Computed values

Calculations on a (100)-oriented surface of Si2GeSn (space group P2/m) (13.3 Å film, hydrogen-capped) with HISS+SOC yield a calculated band gap E_g of 0.88 eV.

With PBEsol, we obtain for ZrCuGa (space group Pnma) a calculated band gap E_g of 0.00 eV.

With HSE06, we obtain for lithium carbonate (space group P6_3/mmc) a calculated band gap E_g of 5.77 eV. In experiments on Li2CO3 (C2/c), the optical gap is 7.5 eV (roughly, between 7.1 and 7.6 eV by the onset's assumed shape, at 295 K, by reflection electron energy loss spectroscopy).

Calculations on a (110)-oriented surface of Sc2Cu2Sn (space group Cmmm) (11.9 Å film) with r²SCAN yield a calculated band gap E_g of 0.00 eV.

Calculations on the (100) surface of BaFe2Si2 (space group I4/mmm) (8.1 Å film) with HSE06 yield a calculated band gap E_g of 0.00 eV.

Calculations on Ba2FeNbO6 (space group Fm-3m) with SCAN0 (remark: not the ground state) yield a calculated band gap E_g of 3.93 eV.

With HSE12, we obtain for a (0001)-oriented surface of bismuth(III) sulfide (space group R-3c) (9.3 Å film) a calculated band gap E_g of 2.00 eV. Measurements on bulk Bi2S3 (orthorhombic, Pnma) find a band gap of 1.3 eV.

With HSE06, we obtain for the (10-10) surface of Ti6In2N (space group P-3m1) (20.4 Å film) a calculated band gap E_g of 0.00 eV.

With HISS+SOC, we obtain for the (010) surface of GaAl2P3 (space group Cmc21) (10.0 Å film) a calculated band gap E_g of 2.85 eV.

Calculations on Ti2NbTe6 (space group C2/m) with HSE06+D3(BJ) yield a calculated band gap E_g of 0.00 eV.

With PBEsol, we obtain for HfZrTi6Pd8In4Sb4 (space group C2) a calculated band gap E_g of 0.46 eV.

With LDA, we obtain for a (010)-oriented surface of BiGaSe3 (space group P2_1/m) (11.7 Å film) a calculated band gap E_g of 1.20 eV.

Calculations on a (110)-oriented film of Mg2AuAg (about 9 Å thick, with Cu for the outermost Ag) with PBEsol+SOC yield a calculated band gap E_g of 0.00 eV.

With evGW0@PBEsol, we obtain for Cs3RbPt2Bi4 (space group Amm2) a calculated band gap E_g of 0.78 eV.

Calculations on Ni4AgPdSn8 (space group C2/m) with HISS yield a calculated band gap E_g of 0.00 eV.

With HSEsol+SOC, we obtain for the (100) surface of Ca2BiF (space group P4/nmm) (11.6 Å film) a calculated band gap E_g of 0.84 eV.

With HSE06, we obtain for a (101)-oriented surface of NdZnAsO (space group P4/nmm) (3.6 Å film) a calculated band gap E_g of 2.12 eV. When bulk NdZnAsO (P4/nmm) is measured, the optical gap is 1.9 eV (roughly, at an unstated temperature, by optical measurement).

With HSE06, we obtain for a (010)-oriented surface of FeCr2Se4 (space group C2/m) (3.6 Å film) (remark: doubtful) a calculated band gap E_g of 0.56 eV.

Calculations on VCuAl (space group P4/nmm) with HSE06 yield a calculated band gap E_g of 0.00 eV.

With SCAN0, we obtain for KLiSe (space group P4/nmm) a calculated band gap E_g of 4.66 eV.

Calculations on the (100) surface of BaAl2Sn2 (space group P4/nmm) (5.1 Å film) with r²SCAN yield a calculated band gap E_g of 0.00 eV.

With LDA, we obtain for a 2D sheet of rhenium ditelluride (space group P-1) (1 layer) a calculated band gap E_g of 0.98 eV.

With HSE06, we obtain for Sr2Ni2SbAsN (space group P1) a calculated band gap E_g of 0.00 eV.

Calculations on a (110)-oriented surface of Ta4Ru (space group I4/m) (5.1 Å film) with HSE06 yield a calculated band gap E_g of 0.00 eV.

With LDA, we obtain for a (100)-oriented surface of In4AlSb5 (space group I-4m2) (9.1 Å film) a calculated band gap E_g of 0.70 eV.

Calculations on a (001) film of YPt4Ge (about 14 Å thick (on the ordered crystal's own axes), with Lu for the outermost Y) with HISS yield a calculated band gap E_g of 0.00 eV.

With PBEsol, we obtain for a (001)-oriented surface of SrLaCo (space group Cmcm) (9.8 Å film) a calculated band gap E_g of 0.00 eV.

Calculations on a (100)-oriented surface of RaAgPoF (space group P4/nmm) (7.0 Å film) with r²SCAN yield a calculated band gap E_g of 0.98 eV.

With LDA, we obtain for the (110) surface of Fe2GeSi (space group P4/mmm) (9.9 Å film) a calculated band gap E_g of 0.00 eV.

Calculations on a (001)-oriented surface of KInS (space group Cmcm) (6.0 Å film) with r2SCAN+rVV10 yield a calculated band gap E_g of 1.76 eV.

With N12-SX, we obtain for a (001)-oriented surface of IrSb2 (space group P2_1/c) (12.2 Å film) a calculated band gap E_g of 0.00 eV. Experiment gives bulk IrSb2 (P21/c) a band gap of 0.98 eV (polycrystal, from high-temperature transport measurements).

With HISS, we obtain for a (001)-oriented surface of FeZn2 (space group Cmcm) (10.5 Å film) a calculated band gap E_g of 0.00 eV.